DFT results

r²SCAN predicts that Ba₂Zn₂Ge (space group C2/c, #15) (remark: doubtful: the cells may differ in a second way, such as a distortion that only some of them made, so their differences needn't come from the stated change) has a Hill shear modulus of 9.49 GPa and a Young's modulus E in the Hill approximation of 25.66 GPa. HSE06 predicts that GaAl₄As₄Sb (space group Imm2, #44) (+1.5% (001) biaxial strain) has a calculated band gap Eg of 1.61 eV. M06-SX predicts that platinum dioxide (PtO₂) (space group Pa3̄, #205) has a conduction-band effective mass of 0.52 m0. PBEsol gives In₂Ga₅P₇ (space group R3m, #160) a calculated band gap Eg of 0.86 eV. PET-OMat-S (machine-learned potential) gives Pb₃Zn₃S₄Te₂ (space group P3m1, #156) (remark: without LO-TO splitting) a highest-frequency Γ mode without LO–TO splitting of 286 cm⁻¹. HSE06+D3 gives CH₄N₂Se (space group P4̄2₁m, #113) (+3% (001) biaxial strain) a mean atomic volume of 14.8 Å3/atom. r²SCAN predicts that mawsonite (Cu₆Fe₂SnS₈) (remark: not the ground state) has an a-axis lattice constant of 7.592 Å, a c-axis lattice parameter of 5.295 Å, a crystal density of 4.723 g/cc and a mean NN distance of 2.296 Å. Measurements on it find a = 10.745 Å (mawsonite, tetragonal, larger tetragonal cell, c = 1071.1 pm) and a density of 4.66 g/cm³ (mawsonite). LDA predicts that Mg₄IrAuIn₂ (space group P6̄m2, #187) has a ΔEf of -0.37 eV per atom. r²SCAN gives Nb3Au (space group Pm-3n) (-1.2% biaxial strain in the (001) plane) a mean atomic volume of 17.4 Å3/atom. In experiments on unstrained Nb3Au (Pm-3n), the volume is 17.56 Å³/atom (diffraction). SevenNet-l3i5 (machine-learned potential) gives IrPtNi₂Si₅ (space group Imm2, #44) a softest optical mode frequency at q = 0 (negative if unstable) of 33.18 cm⁻¹. HSE06 gives BaAsF (space group Cmcm, #63) (remark: doubtful: it includes the strain energy of another functional's geometry) a ΔEf of -2.46 eV per atom. HSE06 gives HfRu2Cu (space group P4/mmm) (at 12 GPa) (remark: doubtful) a ⟨vF⟩ of 7.189 10⁵ m/s. PBEsol predicts that Hf2Zr2CN3 (space group R-3m) has a ΔEf of -1.73 eV per atom. PET-OMat-S (machine-learned potential) gives Bi₄SSeTe₄ (space group R3m, #160) (remark: doubtful: it includes the strain energy of another functional's geometry) a ΔEf of -0.26 eV per atom. PET-OMat-S (machine-learned potential) predicts that V₂Cu (space group P3̄m1, #164) has a mean atomic volume of 13.0 Å3/atom. PBE0 gives Cu₂GaAlO₄ (space group P3̄m1, #164) a calculated band gap Eg of 3.21 eV. In the lab, CuAl0.5Ga0.5O2 (alloy, R-3m) shows a band gap of 2.84 eV (optical absorption). MACE-MPA-0 (machine-learned potential) predicts that InLaS₂ (space group R3̄m, #166) (remark: without LO-TO splitting) has a highest-frequency Γ mode without LO–TO splitting of 249 cm⁻¹. PBEsol predicts that Co3Zn (space group Imm2) has a crystal density of 9.209 g/cc, a mean NN distance of 2.423 Å, an a-axis lattice constant of 2.549 Å, a cell length b of 8.120 Å, a c-axis lattice parameter of 4.219 Å and a mean Co-site bond distance (CN = 12) of 2.491 Å. PBEsol predicts that CsPtO₆I (space group P312, #149) has a crystal density of 5.769 g/cc, a c-axis lattice parameter of 6.755 Å and a mean Cs-site bond distance (CN = 6) of 2.999 Å. r²SCAN gives Co6HfTaTiSi6 (space group Fmm2) (at 5 GPa) a mean atomic volume of 12.4 Å3/atom. PBEsol predicts that Ba₂Mo₃O₈ (space group C2/m, #12) has a mean atomic volume of 15.2 Å3/atom. SCAN predicts that PbMgSeTe (space group Pmn2₁, #31) has a conduction-band effective mass of 0.28 m0. mBEEF gives rock-salt barium sulfide (+2.4% (111) biaxial strain) a mean atomic volume of 34.4 Å3/atom. In the lab, unstrained BaS (Fm-3m) shows a volume of 32.58 Å³/atom (diffraction). revTPSS predicts that MgHg2Be2S5 (space group I-4m2) (remark: doubtful: it includes the strain energy of another functional's geometry) has a ΔEf of -0.68 eV per atom. PBEsol+DMFT predicts that NbMnGaC (space group P6̄m2, #187) (fixed VMnGaC cell) has a maximum PM-phase persistent d-shell moment of 0.702 μ_B, a maximum instantaneous local moment of a d shell of 1.993 μ_B and a quasiparticle mass renormalisation of 1.741. LDA predicts that ZrNb₂WC₄ (space group C2/m, #12) has a density of electronic states g(E) within roughly 0.2 eV on either side of the Fermi level of 0.396 states/eV per atom. PBEsol predicts that ordered Zn₀.₇₅Hg₀.₂₅Se (space group Fmm2, #42) (Aem2 ordered phase) has a mean atomic volume of 23.9 Å3/atom. r²SCAN predicts that Sr2RuPdZn (space group Imm2) has a mean atomic volume of 23.2 Å3/atom. PBEsol predicts that CsGeSbBr6 (space group P312) has a conduction-band effective mass of 0.62 m0. PBEsol gives Ag₄SiGeS₆ (space group P1, #1) a harmonic mean of the directional hole effective masses of 0.472 m0. r²SCAN predicts that Cd₂Zn₂SSe₃ (space group P3m1, #156) has a harmonic mean of the directional hole effective masses of 0.364 m0, a Hill shear modulus of 20.62 GPa, a Young's modulus E in the Hill approximation of 55.46 GPa, a C11 of 86.63 GPa and a C12 of 46.01 GPa. AM05 predicts that Rh4Ni3PtGe4 (space group P-43m) has a density of electronic states g(E) within roughly 0.4 eV on either side of the Fermi level of 0.479 states/eV per atom.